Calculated properties

Crystal & Symmetry & Case & Theory & Result & lab value \\
\hline
SnPt3S3Se5 & Pm & +2% biaxial strain in the (001) plane & HSE06+D3(BJ) & calculated smallest direct gap 1.063 eV & - \\
Al$_{4}$CuTi$_{2}$ & R-3m & at the lattice parameters of Pt$_{2}$CuAl$_{4}$ & r2SCAN & density of states within about 0.2 eV of the Fermi level 0.491 states/eV per atom & - \\
alpha-V$_{2}$O$_{5}$ & Pmmn & +3% [001]/[010] shear strain & DD-RSH-CAM & calculated smallest direct gap 4.605 eV & unstrained V2O5 (Pmmn): smallest direct gap 2.3 eV (powder, diffuse reflectance) \\
YCuP2Se6 & P-31c & - & r²SCAN+D3(BJ) & lattice constant a 6.462 Å; lattice constant c 13.49 Å; density 4.685 g/cm³; mean distance to the nearest neighbour 2.308 Å & - \\